First-principles data

[DFT-PBEsol] ZnK2Rb2P2 (R-3m): E_f = -0.36 eV/atom
[SCAN+rVV10] tetragonal ruthenium sesquisilicide (remark: doubtful: it includes the strain energy of another functional's geometry): E_f = -0.64 eV/atom
[PET-MAD-S 1.6 (machine-learned potential)] W5Nb2Ta (Amm2): E_f = -0.05 eV/atom
[DFT-PBEsol] CaInCl6 (Fm-3m): E_f = -1.30 eV/atom
[MACE-MPA-0 (machine-learned potential)] BaBi2S6 (P-31m): E_f = -0.32 eV/atom
[DFT-PBEsol] Fe4CoGa5 (P4/mmm): E_f = -0.19 eV/atom
[DFT (r2SCAN)] Cd4Sn4SeSTe6 (P-1): E_f = -0.37 eV/atom
[DFT (r2SCAN)] SnHgCuAuTe4 (I-4): E_f = -0.16 eV/atom
[PET-OMat-S (machine-learned potential)] Cu2SiSe3 (Cm), atomic ordering with Cm symmetry: E_f = -0.19 eV/atom
[DFT-PBEsol] SnNi4Sb (P4mm): E_f = -0.19 eV/atom
[OFR2] MoSr3Se6 (C2/m) (remark: doubtful: it includes the strain energy of another functional's geometry): E_f = -1.20 eV/atom
[DFT (r2SCAN)] MnSc6As2 (P-62m): E_f = -0.73 eV/atom
[SOGGA] Al5RhNb (P4/mmm): E_f = -0.46 eV/atom
[MACE-MPA-0 (machine-learned potential)] Ag6SbNbS8 (P-4m2): E_f = -0.22 eV/atom
[PET-OMAD-S (machine-learned potential)] Sn2LiLu (P4/nmm): E_f = -0.48 eV/atom
[rVV10] C2Cl4N3Bi (Cmcm): E_f = 0.01 eV/atom
[TM] HfTiNi2Si2 (R3m): E_f = -0.79 eV/atom
[WC] GaCsTe2 (Ama2) (remark: doubtful: it includes the strain energy of another functional's geometry): E_f = -0.65 eV/atom
[hybrid DFT (HSE06)] Au2Cu3NiGa2 (Amm2): E_f = -0.12 eV/atom
[vdW-DF2] ZnAgPtPd (I4/mmm): E_f = -0.30 eV/atom
[RPA@r2SCAN] Al3CoTi2 (R-3m): E_f = -0.41 eV/atom
[DFT (r2SCAN)] Al3Cu2CoHfScLi (Pm): E_f = -0.32 eV/atom
[DFT-PBEsol] InCu6Cd (P-6m2): E_f = 0.02 eV/atom
[DFT-PBEsol] Bi7Al3Tl2In2 (R3m): E_f = 0.15 eV/atom
[hybrid DFT (HSE06)] GaHgCsF6 (P312): E_f = -2.43 eV/atom
[hybrid DFT (HSE06)] CsCl-type YSb (Pm-3m): E_f = -0.96 eV/atom; vs experiment: YSb (NaCl type, Fm-3m): formation enthalpy = -53 kcal/mol
[DFT (r2SCAN)] Cu3Co2Zr3 (P-62m): E_f = -0.15 eV/atom
[OFR2] BaSbAsO6 (P-31m): E_f = -1.85 eV/atom
[PET-OMAD-S (machine-learned potential)] Ga5In3As8 (R3m), ordered, space group R3m, 38% unlike pairs: E_f = -0.24 eV/atom
[DFT (r2SCAN)] Cu3Mn2Ge (P6_3/mmc) (remark: not the ground state): E_f = -0.09 eV/atom
[r2SCAN+D4] Cu3AsS4 (Pc) (remark: doubtful: it includes the strain energy of another functional's geometry): E_f = -0.27 eV/atom; vs experiment: Cu3AsS4 (Pmn21): formation enthalpy = -172.2 kJ/mol (powder, 298 K, EMF)
[RPA@r2SCAN] Mg2PbF6 (P-31m): E_f = -3.34 eV/atom